* monoclinic InVO4 in C2/m, C substituting for O (site 4 of 5), 1 in 16: DFT-HSE06 computed largest energy gap near the Fermi level 2.665 eV, computed highest occupied to lowest unoccupied eigenvalue gap 2.665 eV, M_tot per cell 2 μ_B
* t-Se, point defect Mn_Se, Mn doping level: 11.1%: SCAN0 (remark: doubtful) computed largest energy gap near the Fermi level 0.911 eV, computed highest occupied to lowest unoccupied eigenvalue gap 0.911 eV [experiment: undoped Se (hexagonal, P3121): band gap 1.74 eV (300 K)]
* orthorhombic ordered AlP₀.₇₅As₀.₂₅ in Pmm2, orthorhombic, point defect V_Al (q = 0) (next to 4 P), calculated in a cell of 32 atoms: DFT-HSE06 computed largest energy gap near the Fermi level 0.841 eV, M_tot per cell 3 μ_B, largest single-site spin moment (m_max) 0.397 μ_B
* monoclinic ZrO₂ in P2₁/c, monoclinic, point defect Sr_Zr, site fraction 1/8: DFT-HSE06 computed largest energy gap near the Fermi level 3.599 eV, computed highest occupied to lowest unoccupied eigenvalue gap 1.253 eV, M_tot per cell 2 μ_B, largest single-site spin moment (m_max) 0.583 μ_B [experiment: undoped ZrO2 (P21/c): band gap 5.5 eV]
* monoclinic In₆AlP₇ in C2, monoclinic, point defect Ga_In (site 3 of 3), site fraction 1/12: r2SCANh computed largest energy gap near the Fermi level 1.929 eV, computed highest occupied to lowest unoccupied eigenvalue gap 1.929 eV
* rhombohedral CaBi₂ZrO₆ in R3, rhombohedral, point defect V_O (q = 0) (4-fold site), calculated in a cell of 30 atoms: B1WC computed largest energy gap near the Fermi level 2.130 eV, computed highest occupied to lowest unoccupied eigenvalue gap 2.130 eV
* Cu2InAlS2Se2 in C2, neutral Al vacancy, 32-atom cell: DFT-r2SCAN (remark: doubtful: the moment doesn't fit the electron count, so bands are partly filled on this k-mesh) computed largest energy gap near the Fermi level 0.961 eV, computed highest occupied to lowest unoccupied eigenvalue gap 0.000 eV
* monoclinic ordered KTe₀.₅S₁.₅ in P2₁/c, monoclinic: DD-r2SCANH computed largest energy gap near the Fermi level 4.300 eV, computed highest occupied to lowest unoccupied eigenvalue gap 4.300 eV
* tetragonal Mg₆VZnO₈ in P4/mmm, tetragonal, point defect Vac_O (q = 0) (next to 5 Mg and 1 V), calculated in a cell of 32 atoms: DFT-HSE06 computed largest energy gap near the Fermi level 2.244 eV, computed highest occupied to lowest unoccupied eigenvalue gap 2.244 eV, M_tot per cell 6 μ_B, largest single-site spin moment (m_max) 2.378 μ_B
* triclinic W₂O₃I₄ in P1̄, triclinic, point defect Se_I (site 3 of 3), site fraction 1/16: r2SCAN+rVV10 (remark: doubtful: the moment doesn't fit the electron count, so bands are partly filled on this k-mesh) computed largest energy gap near the Fermi level 0.264 eV, computed highest occupied to lowest unoccupied eigenvalue gap 0.000 eV
* monoclinic MgCd₂ZnO₄ in Cm, monoclinic, point defect In_Mg (site 1 of 2), site fraction 1/4: DFT-HSE06 computed largest energy gap near the Fermi level 1.500 eV, computed highest occupied to lowest unoccupied eigenvalue gap 0.000 eV
* AgNCO in P21/m: HSE06+D3(BJ) computed largest energy gap near the Fermi level 4.466 eV, computed highest occupied to lowest unoccupied eigenvalue gap 4.466 eV
* monoclinic WAlO₄ in C2/m, monoclinic: DD-RSH-CAM computed largest energy gap near the Fermi level 3.052 eV, computed highest occupied to lowest unoccupied eigenvalue gap 3.052 eV
* monoclinic Ga₂Al₅N₇ in C2/m, monoclinic: DFT-PBEsol computed largest energy gap near the Fermi level 2.937 eV, computed highest occupied to lowest unoccupied eigenvalue gap 2.937 eV
* tetragonal Cu₂ZnGeTe₄ in I4̄, tetragonal, point defect Cl_Te, site fraction 1/16: DFT-HSE06 computed largest energy gap near the Fermi level 0.366 eV, computed highest occupied to lowest unoccupied eigenvalue gap 0.000 eV
* orthorhombic Hg₃Zn₃S₄Se₂ in Pmm2, orthorhombic: DFT-HSE06 computed largest energy gap near the Fermi level 0.969 eV, computed highest occupied to lowest unoccupied eigenvalue gap 0.969 eV
* tetragonal BiSO in I4/mmm, tetragonal, point defect V_O (q = 0), calculated in a cell of 30 atoms: DD-RSH-CAM computed largest energy gap near the Fermi level 0.951 eV, computed highest occupied to lowest unoccupied eigenvalue gap 0.951 eV
* trigonal RbMgBiCl₆ in P312, trigonal: TASK computed largest energy gap near the Fermi level 5.335 eV, computed highest occupied to lowest unoccupied eigenvalue gap 5.335 eV
* cubic LiLuPdGe in F4̄3m, cubic, point defect Li_Ge (q = 0), calculated in a cell of 32 atoms: DFT-HSE06 computed largest energy gap near the Fermi level 0.386 eV, computed highest occupied to lowest unoccupied eigenvalue gap 0.000 eV
* triclinic MgCd₃Hg₃S₇ in P1, triclinic, point defect Al_Hg (site 1 of 3), site fraction 1/6: DFT-HSE06 computed largest energy gap near the Fermi level 1.538 eV, computed highest occupied to lowest unoccupied eigenvalue gap 0.000 eV
* triclinic In₂Ga₅P₆As in P1, triclinic: DFT-HSE06 computed largest energy gap near the Fermi level 1.848 eV, computed highest occupied to lowest unoccupied eigenvalue gap 1.848 eV
* trigonal GaAl₅P₆ in P31m, trigonal, point defect Ga_Al (q = 0) (site 1 of 2), calculated in a cell of 36 atoms: DFT-r2SCAN computed largest energy gap near the Fermi level 2.036 eV, computed highest occupied to lowest unoccupied eigenvalue gap 2.036 eV
* rhombohedral Al4C3 in R-3m: DFT (LDA) computed largest energy gap near the Fermi level 1.317 eV, computed highest occupied to lowest unoccupied eigenvalue gap 1.317 eV [experiment: band gap 2.0 eV (approximate value)]
* monoclinic ordered Ge₀.₈₇₅Si₀.₁₂₅ in Pm, monoclinic, point defect P_Ge (site 7 of 7), site fraction 1/28: DFT-HSE06 computed largest energy gap near the Fermi level 0.397 eV, computed highest occupied to lowest unoccupied eigenvalue gap 0.000 eV
* rhombohedral Sc₂GaAl₂N₅ in R3m, rhombohedral, point defect Hg_Al (site 2 of 2), site fraction 1/8: DFT-HSE06 computed largest energy gap near the Fermi level 1.439 eV, computed highest occupied to lowest unoccupied eigenvalue gap 0.000 eV, M_tot per cell 1 μ_B, largest single-site spin moment (m_max) 0.119 μ_B
* monoclinic Sr₂Hf₃S₈ in C2/m, monoclinic, point defect O_S (site 2 of 3), site fraction 1/16: M05-2X computed largest energy gap near the Fermi level 5.078 eV, computed highest occupied to lowest unoccupied eigenvalue gap 5.078 eV
* orthorhombic K₂Ag₂TiSe₄ in C222, orthorhombic, point defect Ca_K, site fraction 1/8: DFT-PBEsol computed largest energy gap near the Fermi level 1.085 eV, computed highest occupied to lowest unoccupied eigenvalue gap 0.087 eV
* monoclinic ordered Sn₀.₂Si₀.₈C in Cm, monoclinic, point defect Ge_Si (site 1 of 4), site fraction 1/12: HSE06@PBE computed largest energy gap near the Fermi level 1.927 eV, computed highest occupied to lowest unoccupied eigenvalue gap 1.927 eV
* rock-salt PbTe, point defect Re_Pb, Re doping level: 3.7%: r2SCAN+rVV10 (remark: doubtful: the moment doesn't fit the electron count, so bands are partly filled on this k-mesh) computed largest energy gap near the Fermi level 0.427 eV, computed highest occupied to lowest unoccupied eigenvalue gap 0.000 eV [experiment: undoped PbTe (Fm-3m): band gap 0.31 eV (direct)]
* triclinic Na₂ZrGe₂O₇ in P1̄, triclinic, point defect S_O (site 4 of 7), site fraction 1/14: DFT (LDA) computed largest energy gap near the Fermi level 3.299 eV, computed highest occupied to lowest unoccupied eigenvalue gap 3.299 eV
* triclinic Rb₃RhF₆ in P1̄, triclinic, point defect V_Rb (q = 0) (6-fold site), calculated in a cell of 30 atoms: DD-RSH-CAM (remark: doubtful) computed largest energy gap near the Fermi level 3.942 eV
* AlB2P2As in Cmc21: DFT-r2SCAN computed largest energy gap near the Fermi level 0.544 eV, computed highest occupied to lowest unoccupied eigenvalue gap 0.544 eV